| formula | space group | theory | average volume per atom [Å³ per atom] | measured |
|---|---|---|---|---|
| rock-salt SrSe | Fm-3m | rev-vdW-DF2 | 31.0 | volume 30.23 Å³/atom (diffraction) |
| InAl3AsSb3 | R3m, rhombohedral | r²SCAN | 29.0 | - |